Simulation summary

crystal & space group & system & theory & remark & result & experiment \\
\hline
AlN$_3$Zr$_4$ & P6$_3$/mmc & - & PET-OMat-S (machine-learned potential) & - & lowest optical phonon frequency at Γ (imaginary shown as negative) 46.65 1/cm & - \\
wurtzite GaP & - & - & WC & - & computed bandgap energy 1.27 eV & GaP (P63mc): band gap = 2.19 eV (nanostructure, film, 10 K, photoluminescence excitation) \\
Co$_3$LuO$_{12}$V$_4$ & C2/m & - & DFT-r2SCAN & - & magnetic moment 0.11 Bohr magnetons per atom & - \\
demicheleite-(Cl) (BiSCl) & Pnma & -0.5% biaxial strain in the (001) plane & r2SCAN+D3(BJ) & - & mean atomic volume 25.7 Å³ per atom & unstrained BiSCl (Pnma): volume = 25.33 Å³/atom (diffraction) \\
ordered CdSe$_{0.5}$Te$_{0.5}$ & R3m & - & DFT-PBE & - & mean atomic volume 32.9 Å³ per atom & - \\
In$_3$O$_6$Y & R3 & - & DFT-PBEsol & - & mean atomic volume 13.2 Å³ per atom & - \\
alpha-Ga2O3 & R-3c & - & DFT-PBEsol & - & ρ$_{calc}$ 6.412 g/cc; average nearest-neighbour interatomic distance 1.931 Å; a 5.000 Å; lattice parameter c 13.45 Å; Ga-site bond length averaged over the 6 nearest neighbours 2.004 Å & density = 6.44 g/cm³ (corundum, calculated from unit cell), a = 4.979, c = 13.429 Å (α (corundum type), 297 K, X-ray diffraction) \\
ordered Sn$_{0.5}$Ge$_{0.25}$Si$_{0.25}$ & R3m & ε_[0001] = -1%, uniaxial & GFN1-xTB (tight binding) & - & energy difference ΔE with respect to the unstrained lattice 0.727 meV per atom; longitudinal stress in uniaxial tension (+) or compression (−) -0.746 GPa & - \\
Au2AsPO8 & C2 & +1.5% biaxial strain in the (001) plane & DFT-PBE & - & largest As–ligand distance in the first coordination shell 1.738 Å; out-of-plane strain normal to (001) -1.324 % & - \\
Ba$_2$O$_6$PbTi & Fm-3m & - & SevenNet-l3i5 (machine-learned potential) & without LO-TO splitting & highest-frequency Γ mode without LO–TO splitting 687 1/cm & - \\
GeN$_4$Si$_2$ & P2$_1$/m & - & GFN1-xTB (tight binding) & - & average electron effective mass 1.00 m0 & - \\
CuSe$_2$ & Pnnm & -0.8% (001) biaxial strain & DFT-PBEsol & - & a 4.934 Å; cell parameter along the b axis 6.063 Å; lattice parameter c 3.759 Å; ρ$_{calc}$ 6.541 g/cc; average nearest-neighbour interatomic distance 2.408 Å; d$_{min}$(Se–first shell) 2.360 Å & CuSe2 (Pnnm): a = 5.103, b = 6.292, c = 3.812 Å (diffraction, on the paper's own axes) \\